Simulation summary

Q: What does r²SCAN give for U2Ir3Al (R-3m)?
A: The formation energy per atom is -0.83 eV per atom.

Task: estimate the HSE06 result for Li4Mn(BO3)2 (Pnnm, No. 58).
Answer: formation energy per atom -2.31 eV per atom

Task: estimate the r²SCAN result for interstitial Zn in Cu7Ge (Fm-3m).
Answer: net cell magnetic moment change ΔM for one added Zn atom 0.00 μ_B

Task: estimate the r²SCAN result for Ce6TaO12 (R-3).
Answer: formation energy per atom -3.68 eV per atom

Q: What does r2SCAN+rVV10 give for KTmHgS3 (Cmcm, No. 63)?
A: The bulk elastic modulus is 33 GPa.

Q: What does optB86b-vdW give for NiAs-type vanadium phosphide (P63/mmc, No. 194)?
A: The V/N is 13.2 Å^3/atom.
In experiments on VP (P63/mmc), the volume is 13.62 Å³/atom (diffraction).

Q: What does r2SCAN+rVV10 give for a (001) slab of calcium scandate (CaSc2O4) (Pnma, No. 62)?
A: The E_vac − E_VBM is 6.01 eV.

Task: estimate the r2SCAN+rVV10 result for lead sesquioxide (Pb2O3) (P21/c, No. 14).
Answer: formation energy per atom -1.15 eV per atom
Measurements on it find a formation enthalpy of -491.7 kJ/mol (298 K).

Task: estimate the r²SCAN result for a (111) slab of MnIr5 (P2/m, No. 10).
Answer: surface energy 2.37 J/m2

Q: What does r²SCAN give for TaVO4 (I41md, No. 109)?
A: The net magnetic moment μ is 0.33 μB per atom.

Task: estimate the PBEsol result for the (001) surface of Sc5HfN4 (C2/m).
Answer: surface energy 1.82 J/m2

Q: What does r2SCAN+rVV10 give for InP3O9 (Cc)?
A: The V/N is 13.0 Å^3/atom.
Measurements on it find a volume of 13.12 Å³/atom (diffraction).

Task: estimate the PBEsol, harmonic result for Fe3Ni (P4/mmm, No. 123).
Answer: lowest non-acoustic phonon frequency at Γ using the PBEsol functional (negative values denote imaginary modes) 161 cm^-1, highest Γ-point phonon frequency without LO-TO splitting (PBEsol) 313 cm^-1, lowest cell-doubling zone-boundary phonon frequency from PBEsol (imaginary frequencies given as negative) -129 cm^-1, PBEsol minimum phonon frequency ω_min (negative if imaginary, otherwise set to 0) -129 cm^-1 and ω_max (PBEsol phonons) 313 cm^-1

Task: estimate the r²SCAN result for a (001) slab of SrAu2As4 (Fddd, No. 70).
Answer: work function Φ 2.93 eV

Q: What does r2SCAN+rVV10 give for the (031) surface of HfTi3N2 (Amm2)?
A: The surface energy is 2.54 J/m2.

Task: estimate the an estimate of Ce³⁺'s light (PBEsol ΔSCF and a learned potential's force constants, scaled to measurement) result for CsLaP2S6 (P21/c, No. 14).
Answer: estimated Ce³⁺ 5d→4f emission energy 3.20 eV